With MS-B86bl, we obtain for BaRbAs (P-62m) a cell volume per atom of 38.9 Å^3/atom.
Calculations on C13H10N4S5 (C2) with r2SCAN+D3(BJ) yield a cell volume per atom of 12.2 Å^3/atom.
With DFT (PBEsol), we obtain for Nb2LiKSe6 (R3) a cell volume per atom of 28.4 Å^3/atom.
With r2SCAN+SOC, we obtain for WC2 (R-3m) a cell volume per atom of 8.6 Å^3/atom.
With HSE06 hybrid DFT, we obtain for PbGeS2O8 (R-3m) a cell volume per atom of 12.6 Å^3/atom.
With rSCAN, we obtain for AuCuBa4As2 (P4/mmm) a cell volume per atom of 31.4 Å^3/atom.
Calculations on Zn4Hg3Te7 (R3m) (-4.5% biaxial strain in the (0001) plane) with r2SCAN meta-GGA yield a cell volume per atom of 29.6 Å^3/atom.
Calculations on Al5P2AsSb2 (Imm2) with MACE-MPA-0+D3(BJ) (machine-learned potential) yield a cell volume per atom of 23.7 Å^3/atom.
With PET-OMat-S (machine-learned potential), we obtain for cubic Laves phase Os2U a cell volume per atom of 17.9 Å^3/atom. In experiments on it, the volume is 17.68 Å³/atom (diffraction).
With r2SCAN meta-GGA, we obtain for KH2PO3Te (Cm) a cell volume per atom of 16.5 Å^3/atom.
Calculations on InPd2La2 (P4/mbm) with HSE06 hybrid DFT yield a cell volume per atom of 25.0 Å^3/atom.
Calculations on Cu5AgNi2 (C2/m) with PET-OMat-S (machine-learned potential) yield a cell volume per atom of 12.3 Å^3/atom.
Calculations on ordered Mg0.5Hg0.5S (P3m1) with DFT (PBEsol) yield a cell volume per atom of 24.0 Å^3/atom.
Calculations on K2S3 (Cmc21) with SevenNet-0+D3(BJ) (machine-learned potential) (remark: doubtful: it relaxed to a cell whose proportions differ from the given one's by over 8%) yield a cell volume per atom of 25.9 Å^3/atom. In experiments on it, the volume is 27.08 Å³/atom (diffraction).
With MACE-MPA-0 (machine-learned potential), we obtain for Ni4Ru5Nb3 (Pmmm) a cell volume per atom of 13.8 Å^3/atom.
With DFT-LDA, we obtain for MgSr2S3 (P-3m1) a cell volume per atom of 22.7 Å^3/atom.
With DFT (PBEsol), we obtain for ordered Hg0.4Cd0.6Te (R3m) a cell volume per atom of 34.4 Å^3/atom.
With DFT (PBEsol), we obtain for Ir2GeB2 (I4/mmm) a cell volume per atom of 11.5 Å^3/atom.
Calculations on CdCa2Ba (Cmcm) with r2SCAN meta-GGA yield a cell volume per atom of 41.4 Å^3/atom.
Calculations on Mo4Ta2Nb3 (P-3m1) with r2SCAN meta-GGA yield a cell volume per atom of 16.8 Å^3/atom.
Calculations on Bi2S3 (P21/m) with PET-OMat-S+D3(BJ) (machine-learned potential) yield a cell volume per atom of 27.2 Å^3/atom. Measurements on Bi2S3 (Pnma) find a volume of 25.36 Å³/atom (diffraction).
With LAK, we obtain for ordered Sn0.5Si0.125Ge0.375 (R3m) (+1.5% uniaxial strain along [0001]) a cell volume per atom of 30.5 Å^3/atom.
Calculations on ordered Sr0.8Ca0.2S (I4/mmm) with WC yield a cell volume per atom of 26.0 Å^3/atom.
Calculations on AgScSe2 (P3m1) with HSE06 hybrid DFT yield a cell volume per atom of 24.0 Å^3/atom.